Calculated properties

M05 predicts that rhombohedral Cl6 K2 La1 Rb1 [No. 146] has a calculated direct band gap of 7.271 eV.
r2SCAN meta-GGA gives SnGe5 [Imm2] (+4.5% biaxial strain in the (010) plane) a cell volume per atom of 26.6 Å³/atom.
DFT (PBEsol) predicts that tetragonal Co2 Nb1 Si2 [No. 139] (+2.4% equibiaxial strain in (100)) has an average DOS within approximately ±0.2 eV of the Fermi level of 0.523 states/eV per atom, a strain energy per atom of 16.39 meV per atom and an average in-plane stress (σxx + σyy)/2 (tensile > 0) of 8.363 GPa.
r2SCAN meta-GGA predicts that rhombohedral Hf3 Mo1 N6 W2 [No. 155] has a cell volume per atom of 12.6 Å³/atom.
DFT (PBEsol) gives Pb3Cd2S3Te2 [R3m] a CBM effective mass of 0.21 m_0.
r2SCAN meta-GGA predicts that orthorhombic Br3 Cl1 In2 Se1 [No. 42] has a formation energy from the elements of -0.58 eV/atom.
r2SCAN meta-GGA gives B2 RuAl ([001] axis strained uniaxially by -1.2%) a 300 K lattice-scattering resistivity in the basal plane of 6.728 μΩ cm, a c-axis electron-phonon resistivity at 300 K of 6.663 μΩ cm, an electron-phonon coupling constant λ of 0.380 and a mean free path of electrons at 300 K of 8.964 nm. Experimentally, unstrained RuAl (Pm-3m) has a resistivity of 14.3 μΩ cm (polycrystal, 300 K, van der Pauw).
DFT (PBEsol) predicts that trigonal O6 Os1 Sr2 [No. 147] (remark: doubtful: two programs disagree under PBEsol) has a mean electronic dielectric constant ε∞ of 7.314 and a directionally averaged long-wavelength refractive index of 2.704.
DFT-LDA gives orthorhombic Cr2 Hf6 In3 Nb1 [No. 65] an average DOS within approximately ±0.4 eV of the Fermi level of 0.818 states/eV per atom.
DFT (PBEsol) predicts that monoclinic Pb5 S2 Sn1 Te4 [No. 6] (-1.2% equibiaxial strain in (100)) has a lowest zone-centre optic mode frequency (negative when imaginary) of 30.12 cm⁻¹.
r2SCAN meta-GGA gives CrB-type ZrSi (+1% equibiaxial strain in (010)) an average DOS within approximately ±0.2 eV of the Fermi level of 0.278 states/eV per atom, a strain energy per atom of 3.639 meV per atom and an average in-plane stress (σxx + σyy)/2 (tensile > 0) of 3.229 GPa.
HISS predicts that tetragonal Al1 Cu6 Mo1 [No. 123] has an average DOS within approximately ±0.2 eV of the Fermi level of 0.210 states/eV per atom.
DFT (PBEsol) gives orthorhombic Ge1 Sn1 [No. 51] a cell volume per atom of 28.7 Å³/atom.
r2SCAN meta-GGA predicts that tetragonal As2 Rh2 Sr1 [No. 139] ([001] axis strained uniaxially by +1.2%) has a unit-cell parameter a of 4.024 angstrom, a lattice parameter c of 12.36 angstrom, a D_calc of 7.353 g/cm³, a nearest-neighbor distance averaged over all atoms of 2.621 angstrom, a shortest As nearest-neighbour distance of 2.448 angstrom and a maximum distance from As to its first-shell neighbors of 2.448 angstrom. In the lab, unstrained As2 Rh2 Sr1 (I4/mmm) shows a = 4.112, c = 11.431 Å (single crystal, single-crystal X-ray diffraction).
r2SCAN meta-GGA gives hexagonal Ca1 Cs1 F6 Sc1 [No. 174] a cell volume per atom of 13.8 Å³/atom.
r2SCAN meta-GGA gives tetragonal Cd2 Se1 Te1 [No. 122] (under 0.5 GPa pressure) a cell volume per atom of 31.6 Å³/atom.